Task: estimate the PBEsol result for a Gd-on-Ca substitution (Gd(Ca)) in calcium tin oxide CaSnO3 (R-3) (doped with 12.5% gadolinium).
Answer: lattice constant a 5.546 Å, lattice constant c 15.18 Å, mean distance from the doped site to its 6 nearest neighbours 2.329 Å and change in volume per atom 1.206 %

Task: estimate the PBEsol result for a (100)-cut slab of strontium aluminum telluride SrAl2Te4 (film thickness ~12 Å, plane indexed on the ordered lattice).
Answer: lattice constant a 6.637 Å, lattice constant b 8.200 Å, mean distance to the nearest neighbour 2.740 Å and height between the outermost atoms 11.24 Å

Task: estimate the r2SCAN result for Co substituting for Rh in Mg3Rh3In (R-3m) (16.7% Co).
Answer: lattice constant a 8.768 Å, lattice constant c 5.345 Å, mean distance from the doped site to its 8 nearest neighbours 2.663 Å and change in volume per atom -1.360 %

As measured, ZrB2 (P6/mmm) has a = 3.169, c = 3.53 Å.
Task: estimate the r2SCAN result for AlB2-type ZrB2 (P6/mmm).
Answer: lattice constant a 3.166 Å and lattice constant c 3.553 Å

Q: What does r2SCAN+D3(BJ) give for a vanadium-on-Hf substitution in hafnium titanium tin sulfide HfTiSnS6 (P3m1) (sublattice concentration 1/4)?
A: The lattice constant a is 3.550 Å, the lattice constant c is 17.46 Å, the mean distance from the doped site to its 6 nearest neighbours is 2.423 Å and the change in volume per atom is -1.780 %.

Q: What does r2SCAN give for the Ti-Ta-Rh compound Ti2TaRh3 (P4/mmm)?
A: The lattice constant a is 2.926 Å, the lattice constant c is 10.54 Å, the density is 10.78 g/cm³, the mean distance to the nearest neighbour is 2.675 Å and the shortest distance between two atoms is 2.634 Å.

Q: What does HSE06 give for a P-on-S substitution (P(S)) in K2 Li2 S1 Se1 (P4mm) (sublattice concentration 1/4)?
A: The lattice constant a is 4.448 Å, the lattice constant c is 7.090 Å, the mean distance from the doped site to its 4 nearest neighbours is 2.623 Å and the change in volume per atom is 1.775 %.

Q: What does r2SCAN give for the Y-Hf-Rh compound YHf2Rh3 (P4/mmm)?
A: The lattice constant a is 3.236 Å, the lattice constant c is 10.45 Å, the density is 11.45 g/cm³, the mean distance to the nearest neighbour is 2.797 Å and the mean distance from Hf to its 8 nearest neighbours is 2.774 Å.

Task: estimate the r2SCAN result for a Ti-on-Hf substitution (Ti(Hf)) in hafnium tantalum aluminum carbide HfTa2AlC2 (P63/mmc) (doped with 25% titanium).
Answer: lattice constant a 3.132 Å, lattice constant c 19.09 Å, mean distance from the doped site to its 6 nearest neighbours 2.210 Å and change in volume per atom -1.397 %

Task: estimate the r2SCAN result for an Ag-on-Au substitution (Ag(Au)) in Mg-Sc-Pt-Au compound MgScPtAu (F-43m) (sublattice concentration 1/16).
Answer: lattice constant a 6.544 Å, mean distance from the doped site to its 8 nearest neighbours 2.850 Å and change in volume per atom 0.043 %

Q: What does r2SCAN give for a Sn-on-Au substitution (Sn(Au)) in Ti-Au compound TiAu4 (C2/m) (sublattice concentration 1/24)?
A: The lattice constant a is 9.197 Å, the lattice constant b is 4.087 Å, the lattice constant c is 6.464 Å, the mean distance from the doped site to its 12 nearest neighbours is 2.931 Å and the change in volume per atom is 1.226 %.

Task: estimate the r2SCAN result for Cd3 S1 Se1 Te1 (P63mc).
Answer: lattice constant a 4.378 Å and lattice constant c 21.45 Å